DFT results

* WNbC2 [Amm2, #38]: PBEsol λ_ep 0.647, mean free path of electrons at room temperature 3.525 nm
* LiCuInAlS4 [I-4, #82]: r2SCAN formation energy from the elements -1.07 eV per atom
* GeSi3 [P-4m2, #115], (001)-plane biaxial strain: +1.5%, cell clamped out of plane: WC total energy per atom referenced to zero strain 5.751 meV atom⁻¹, half-trace of the in-plane stress tensor (compression negative) 2.898 GPa
* S [P3221, #154]: LDA (remark: doubtful: it relaxed to a cell whose proportions differ from the given one's by over 8%) volume per atom 21.3 Å³/atom [measured: S (Fddd): volume = 25.78 Å³/atom (diffraction)]
* Zr3Mo [P4/nmm, #129]: SCAN+rVV10 calculated band gap 0.00 eV
* AuAlS2 [Pccm]: rVV10 calculated band gap 1.33 eV
* Ag2TiF6 [P-31m, #162]: HSE06 calculated minimum direct band gap 4.721 eV
* SrBaAgBi [F-43m, #216]: r2SCAN formation energy from the elements -0.75 eV per atom
* La3PAs2 [Immm]: HSE06 (remark: without LO-TO splitting) highest Γ-point phonon frequency 226 cm⁻¹
* Mo4Pd [Fmmm]: HSE03 average DOS within approximately ±0.2 eV of the Fermi level 0.609 states/eV per atom
* ScNi2Al [P4/mmm, #123]: r2SCAN ρλ perpendicular to the c-axis 9.123 10⁻¹⁶ Ω m², ρ × λ parallel to the c axis 7.065 10⁻¹⁶ Ω m²
* NbTaAl [Imma, #74]: vdW-DF-cx average DOS within approximately ±0.2 eV of the Fermi level 0.740 states/eV per atom